KAg2YCl6 (R-3) | r2SCAN+SOC | formation enthalpy: -1.77 eV/atom
plumbic oxide (C2/m) | hybrid DFT (HSE06) (remark: doubtful: it includes the strain energy of another functional's geometry) | formation enthalpy: -0.70 eV/atom; vs observed: PbO2 (tetragonal, P42/mnm): formation enthalpy = -277 kJ/mol
Cd$_2$La$_3$Zn (P4/mmm) | hybrid DFT (HSE06) | cell volume per atom: 29.4 Å³/atom
antiferroelectric potassium cyanide | DFT (r2SCAN) | length of lattice vector a: 4.199 angstrom | unit-cell edge length b: 6.082 angstrom | cell parameter along the c axis: 5.303 angstrom | theoretical density: 1.597 g/cm^3 | average nearest-neighbor distance: 1.729 angstrom | mean interatomic distance between potassium and its 8 nearest neighbouring atoms: 3.024 angstrom; vs observed: a = 4.187 Å (45 K, time-of-flight neutron powder diffraction, on the paper's own axes); KCN (cubic, Fm-3m): density = 1.553 g/cm³ (single crystal, 298 K)
SrB2Te4 (Cccm) | DFT (PBEsol) | cell volume per atom: 27.4 Å³/atom
AgSe$_3$SrY (Cmcm) | r2SCAN+SOC | formation enthalpy: -1.75 eV/atom
Se$_2$Sr$_3$Te (P$\bar{3}$m1) | GLLB-SC | effective mass of electrons: 0.40 mₑ
TiZn$_4$Zr (F$\bar{4}$3m), (001) biaxial strain, ε = +2.25% | PET-OMat-S (machine-learned potential) | minimum optical phonon frequency ω$_{min}$ at the Γ point (imaginary modes negative): 88.51 cm-1
As$_3$Mg$_2$P (Cmc2$_1$) | B3PW91 | computed band gap: 1.72 eV
RbKLi2Se2 (P4mm) | DFT (r2SCAN) | effective mass of electrons: 0.30 mₑ
CuY3N (#221) | HSEsol (remark: without LO-TO splitting) | highest optical phonon frequency at Γ: 378 cm-1
chalcopyrite BCuS$_2$, -0.5% axial strain in the [110] direction | hybrid DFT (HSE06) | computed band gap: 2.81 eV; vs observed: BCuS2 (I-42d): optical gap = 3.61 eV (at an unstated temperature, by diffuse reflectance, on a powder)
GeTiZn$_2$ (P4/mmm), in the HfZn$_2$Ge lattice | hybrid DFT (HSE06) | computed band gap: 0.00 eV
BaCaN$_4$ (C2), -3% biaxial (001) strain at constant perpendicular cell length | PET-OMat-S (machine-learned potential) (remark: without LO-TO splitting) | highest optical phonon frequency at Γ: 1599 cm-1
Nb3In (P4/mmm) | HISS | cell volume per atom: 18.6 Å³/atom; vs observed: Nb3In (Pm-3n): volume = 18.64 Å³/atom (diffraction)
Cl$_2$CoO$_2$Sr$_2$ (I4/mmm) | DFT (PBEsol) | formation enthalpy: -2.14 eV/atom
CsH$_2$KPd (R3m) | DFT (PBEsol) (remark: without LO-TO splitting) | highest optical phonon frequency at Γ: 1776 cm-1
iron diarsenide (Pnnm) | optB88-vdW (remark: doubtful: it includes the strain energy of another functional's geometry) | formation enthalpy: -0.13 eV/atom; vs observed: formation enthalpy = -44 kJ/mol, or -0.152 eV/atom (orthorhombic)
AuI$_2$Rb$_3$ (I4/mmm) | DFT (r2SCAN) | length of lattice vector a: 5.153 angstrom | cell parameter along the c axis: 21.78 angstrom | theoretical density: 4.061 g/cm^3 | average nearest-neighbor distance: 3.587 angstrom
HfN$_3$Sc$_2$ (I4/mmm) | SevenNet-l3i5 (machine-learned potential) | G$_{VRH}$: 137.3 GPa | E$_{Hill}$: 343.5 GPa | elastic constant C$_{11}$: 398.0 GPa | elastic constant C$_{12}$: 154.8 GPa | elastic constant C$_{13}$: 122.6 GPa | elastic constant C$_{33}$: 472.3 GPa
AgBiIn$_2$S$_2$ (I$\bar{4}$m2) | DFT (LDA) | elastic constant C$_{33}$: 60.69 GPa | elastic constant C$_{44}$: 10.75 GPa | Poisson's ratio (Hill): 0.407 | speed of sound (longitudinal, polycrystalline): 3.429 km s⁻¹ | S-wave velocity of the polycrystalline material: 1.359 km s⁻¹ | elastic-constant Debye temperature T$_D$: 151.9 K
LiS$_7$Se (Cm) | DFT (LDA) | N(E) within ~0.2 eV of E$_F$: 0.239 states/eV per atom
AlInN$_4$Sc$_2$ (C2/m), -1.6% axial strain in the [100] direction | DFT (r2SCAN) (remark: without LO-TO splitting) | highest optical phonon frequency at Γ: 674 cm-1
CaPb$_3$S$_5$Sn (Imm2) | r2SCAN+rVV10 | direction-averaged hole mass m$_h$ (harmonic mean): 0.233 mₑ